zinc-blende AlAs (F-43m), -2.25% biaxial strain in the (001) plane / PBE+D3(BJ) / strain energy per atom 8.268 meV per atom / average in-plane stress (tensile positive) -2.631 GPa
Be<sub>5</sub>Pt (No. 216) / DFT (PBEsol) / K<sub>0</sub> 175 GPa
lithium hydride (No. 225) / GW (G₀W₀@PBE) / calculated energy gap 4.78 eV
Ti2VCN2 (I4mm) / DFT (PBEsol) (remark: without LO-TO splitting) / highest Γ-point phonon frequency 669 cm-1
γ-TiCu (P4/nmm) / DFT-LDA / N(E) within ~0.2 eV of E<sub>F</sub> 0.574 states/eV per atom / mean Fermi velocity ⟨v<sub>F</sub>⟩ 4.045 10⁵ m/s
H-phase AlCTi<sub>2</sub>, +1.5% biaxial strain in the (0001) plane / r2SCAN meta-GGA / atomic volume 14.2 A^3/atom
zinc-blende indium phosphide (No. 216), at 4 GPa / DFT (PBE) / electron effective mass m* 0.07 m0; vs measured: InP (zincblende, F-43m) at ambient pressure: electron mass 0.077 m_e (300 K)
CMoTi (No. 156) / RPBE / bulk resistivity × MFP, basal plane 19.66 10⁻¹⁶ Ω m² / ρ<sub>0λ</sub> along c 17.73 10⁻¹⁶ Ω m²
δ-AlHO<sub>2</sub> (No. 31), +3% biaxial strain in the (001) plane / MACE-MPA-0 (machine-learned potential) / strain energy per atom 14.50 meV per atom / average in-plane stress (tensile positive) 10.01 GPa
NSc<sub>4</sub>Se<sub>3</sub> (No. 221) / DFT (PBE) (remark: doubtful: the cell and its end members may not have kept one structure) / energy of mixing ΔE<sub>mix</sub> (reference states: ScSe and ScN, both in space group Fm-3m) 330.6 meV per atom
rutile ruthenium(IV) oxide, at 6 GPa / r2SCAN meta-GGA / intrinsic resistivity at 300 K 30.9 μΩ cm; vs measured: RuO2 (P42/mnm) at ambient pressure: resistivity 35 μΩ cm
rock-salt ZrC (Fm-3m) / WC / N(E) within ~0.4 eV of E<sub>F</sub> 0.165 states/eV per atom
Cu<sub>2</sub>La (No. 191) / DFT (PBEsol) / bulk resistivity × MFP, basal plane 9.622 10⁻¹⁶ Ω m² / ρ<sub>0λ</sub> along c 15.35 10⁻¹⁶ Ω m²
boron nitride (No. 187), started as WC type / DFT-LDA (remark: doubtful: it includes the strain energy of another functional's geometry) / relative energy vs. the sphalerite-type polymorph 2540 meV per atom
Al<sub>2</sub>AsP (No. 115), -1% biaxial strain in the (001) plane / PET-MAD-S 1.6 (machine-learned potential) / strain energy per atom 1.585 meV per atom / average in-plane stress (tensile positive) -1.183 GPa
Si<sub>3</sub>Sn (No. 156) / DFT (PBE) / heat of formation 0.16 eV/atom
C<sub>3</sub>NbTaTi (No. 107) / DFT (PBEsol) / heat of formation -0.78 eV/atom
AlGa<sub>2</sub>InP<sub>4</sub> (No. 115) / DFT (PBEsol) (remark: doubtful) / electron effective mass m* 0.34 m0
Ta2RuCu (I4/mmm) / r2SCAN meta-GGA / frequency of the lowest Γ-point optical mode (negative values denote imaginary frequencies) 111.4 cm-1
Zn2SeTe (P-4m2), +3% uniaxial strain along [001], other dimensions held / r2SCAN+rVV10 / electron effective mass m* 0.12 m0
B3 beryllium telluride, +2.25% biaxial strain in the (001) plane / DFT (PBEsol) / atomic volume 22.7 A^3/atom
hexagonal rhenium diboride, +0.5% uniaxial strain along [0001] / DFT (PBE) / atomic volume 9.2 A^3/atom; vs measured: unstrained ReB2 (P63/mmc): volume 9.08 Å³/atom (diffraction)
PtSiTi (No. 216) / DFT (PBEsol) (remark: without LO-TO splitting) / highest Γ-point phonon frequency 295 cm-1
NaCl-type yttrium monoselenide / rev-vdW-DF2 / heat of formation -1.85 eV/atom